Computed values

| Crystal | Symmetry | Case | Method | Remark | Result | measured |
|---|---|---|---|---|---|---|
| α-MoO3 | Pnma | - | HSEsol | - | theoretical electronic band gap 3.3 eV | band gap 3.0 eV (orthorhombic layered) |
| V2CAs | P63/mmc | - | LDA | - | formation energy -0.6 eV/atom | - |
| chalcopyrite AgAlS<sub>2</sub> | I-42d | - | r2SCAN+D3 | - | volume 21 Å3/atom | volume 20.80 Å³/atom (diffraction) |
| linnaeite (Co<sub>3</sub>S<sub>4</sub>) | - | - | HSE06 | in its own antiferromagnetic order | net spin moment 0.0 μ_B/atom | - |
| RbSc(SeO3)2 | P63mc | - | optB86b-vdW | - | lattice constant a 5.659 angstrom; c-axis length 11.824 angstrom | a = 5.593, c = 12.233 Å (298 K, diffraction) |
| Laves phase CsBi<sub>2</sub> | Fd-3m | - | vdW-DF-cx | - | longitudinal sound velocity 2.45 km/s; transverse sound velocity v<sub>t</sub> 1.24 km/s; Debye temperature T<sub>D</sub> 124 K | Debye temperature 123 K (single crystal, calorimetric, low-temperature specific heat) |
| CuHg(SeO<sub>3</sub>)<sub>2</sub> | P2<sub>1</sub>/c | - | HSE06 | - | theoretical electronic band gap 3.9 eV | - |
| Li2In2GeSe6 | Cc | on the r2SCAN+rVV10 structure | HSE06 with spin-orbit coupling | - | theoretical electronic band gap 2.1 eV | band gap 2.3 eV (powder) |
| BaEu<sub>2</sub>ZnO<sub>5</sub> | Pnma | - | r2SCANh | - | formation energy -2.8 eV/atom | - |
| InN | - | - | vdW-DF3-opt2 | without LO-TO splitting | highest optical phonon frequency at Γ 552 1/cm | InN (F-43m): highest zone-centre phonon 457 cm⁻¹ (film, Raman scattering) |
| Sr2CdGe2OS6 | P-421m | - | vdW-DF3-opt2 | - | lattice constant a 9.622 angstrom; c-axis length 6.188 angstrom | a = 9.592 Å (tetragonal) |
| CePt | Cmcm | - | SCAN | - | lattice constant a 3.838 angstrom; length of lattice vector b 11.133 angstrom; c-axis length 4.334 angstrom | a = 3.884, b = 10.845, c = 4.516 Å (diffraction, on the paper's own axes) |
| Na<sub>2</sub>Ti<sub>3</sub>O<sub>7</sub> | P2<sub>1</sub>/m | - | rVV10 | - | theoretical smallest direct gap 3.04 eV | optical gap 3.7 eV (pristine, undoped, UV-vis diffuse reflectance) |
| melilite-type Ca<sub>2</sub>ZnSi<sub>2</sub>O<sub>7</sub> | - | - | PBEsol | - | ε<sub>inf</sub> 3.10 | - |
| B1 ZrC | - | - | BLYP | - | shear modulus (isotropic average) 152 GPa; aggregate Young's modulus 366 GPa; ν<sub>iso</sub> 0.206; elastic constant C<sub>11</sub> 413 GPa; elastic constant C<sub>12</sub> 104 GPa; elastic constant C<sub>13</sub> 104 GPa | shear modulus 166 GPa (isotropic average), Young's modulus 407 GPa (cubic, polycrystal, 293 K), Poisson's ratio 0.19 (298 K), C11 472 GPa (single crystal, 298 K, carbon-deficient, ZrC0.89 to ZrC0.94), C12 100 GPa (roughly, at room temperature, from phonon dispersion curves) |
| rock-salt MnO | - | - | r2SCAN+U | - | lattice constant a 4.442 angstrom | a = 4.445 Å (rocksalt, 300 K, diffraction) |
| CsYTe3O8 | R-3 | on the r2SCAN structure | B3LYP | - | theoretical electronic band gap 5.1 eV | - |
| eitelite Na<sub>2</sub>Mg(CO<sub>3</sub>)<sub>2</sub> | - | - | LAK | - | shear modulus (isotropic average) 45.5 GPa; aggregate Young's modulus 116 GPa; ν<sub>iso</sub> 0.279; elastic constant C<sub>11</sub> 207 GPa; elastic constant C<sub>12</sub> 58.6 GPa; elastic constant C<sub>13</sub> 43.2 GPa | - |
| Ba<sub>3</sub>NiSb<sub>2</sub>O<sub>9</sub> | P6<sub>3</sub>mc | - | r2SCAN+U, corrected for spin-orbit coupling | - | formation energy -2.3 eV/atom | - |
| cubic Y2O3 | Ia-3 | - | optB86b-vdW | - | shear modulus (isotropic average) 65.0 GPa; aggregate Young's modulus 170 GPa; ν<sub>iso</sub> 0.306; elastic constant C<sub>11</sub> 215 GPa; elastic constant C<sub>12</sub> 111 GPa; elastic constant C<sub>13</sub> 111 GPa | shear modulus 69.6 GPa (ceramic, 298 K, extrapolated to zero porosity), Young's modulus 170 GPa (ceramic), Poisson's ratio 0.3, C11 224 GPa (cubic), C12 112.4 GPa (single crystal, 295 K, Brillouin spectroscopy) |
| cubic vacancy-ordered double perovskite Rb<sub>2</sub>TeI<sub>6</sub> | - | - | LAK | - | volume 46 Å3/atom | - |
| chalcopyrite AgGaSe<sub>2</sub> | - | - | HSEsol | - | volume 24 Å3/atom | volume 24.26 Å³/atom (diffraction) |
| defect chalcopyrite HgIn<sub>2</sub>Te<sub>4</sub> | - | - | revPBE | - | lattice constant a 6.527 angstrom; c-axis length 12.861 angstrom | a = 6.21 Å (tetragonal, chalcopyrite type) |
| RbCoF3 | Pm-3m | on the r2SCAN+U structure | HSE06 | on the structure from r²SCAN+U | ε<sub>inf</sub> 2.36 | electronic permittivity 2.18 (infrared reflectivity fit) |